[LDA] PdCu2Ag (P4/mmm, No. 123): ΔEf = -0.04 eV per atom
[SOGGA] Y2Co4Si3P (P4mm), spins alternating (101) planes: calculated energy gap = 0.00 eV
[PBEsol] Ga3In3P2Sb4 (Cm, No. 8), -3% (001) biaxial strain: V/N = 27.1 Å^3/atom
[HSE06] Sn3Ge4Si3 (Imm2): calculated energy gap = 0.73 eV
[PBEsol] ZrFe4Al8 (I4/mmm, No. 139), at p = 5 GPa: isotropic aggregate VS = 4.603 km s⁻¹, Debye temperature from elastic constants = 640.9 K
[MACE-MPA-0+D3(BJ) (machine-learned potential)] ordered BaPdSe0.5S1.5 (C2, No. 5): isotropic shear modulus μ (Hill approximation) = 17.37 GPa, polycrystalline Young's modulus (Hill) = 46.24 GPa, largest normal-mode wavenumber at the simulation cell's Brillouin-zone center = 323.0 cm⁻¹, total-energy difference E − E(ordered Pm) = -0.765 meV/atom, Poisson's ratio (Hill) = 0.331, longitudinal acoustic velocity (polycrystalline average) = 3.564 km s⁻¹
[PBEsol] Co4Ni (Immm, No. 71), +0.8% (100) biaxial strain: calculated energy gap = 0.00 eV
[r2SCAN] UCoGa (P-62m) (remark: doubtful): isotropic aggregate VS = 2.074 km s⁻¹, Debye temperature from elastic constants = 270.6 K
[r2SCAN] indium(II) sulfide (I4/mmm, No. 139), at p = 1 GPa: V/N = 22.0 Å^3/atom [experiment: InS (Pnnm) at ambient pressure: volume = 23.29 Å³/atom (diffraction)]
[PBEsol] V2CrMn (Fm-3m): V/N = 11.7 Å^3/atom
[HSE06] W5MoN6 (P3m1, No. 156), -1% (0001) biaxial strain: mean density of states in a window of roughly ±0.4 eV centred on EF = 0.544 states/eV per atom
[r2SCAN] K2NiF4-type Ba2ZrO4, under +1.5% shear between [001] and [100]: elastic strain energy = 0.547 meV/atom, shearing stress (τ) = 0.681 GPa
[r2SCAN+rVV10] Ni5LiP (P4/mmm, No. 123), +1.5% strain applied along the [110] axis: V/N = 11.0 Å^3/atom
[rev-vdW-DF2] W2MoSe3STe2 (P1, No. 1), ordered P1 structure with 46% unlike-atom pairs: energy relative to the Cm ordering with 42% unlike pairs = 4.302 meV/atom, hole conductivity effective mass (directional harmonic mean) = 1.026 m_0
[PET-OMat-S (machine-learned potential)] Co4NiCu3 (R-3m, No. 166), +1% (10-10) biaxial strain: V/N = 11.3 Å^3/atom
[PET-OMAD-S (machine-learned potential)] Ta4Zr3W (P4/mmm, No. 123): bulk modulus = 132 GPa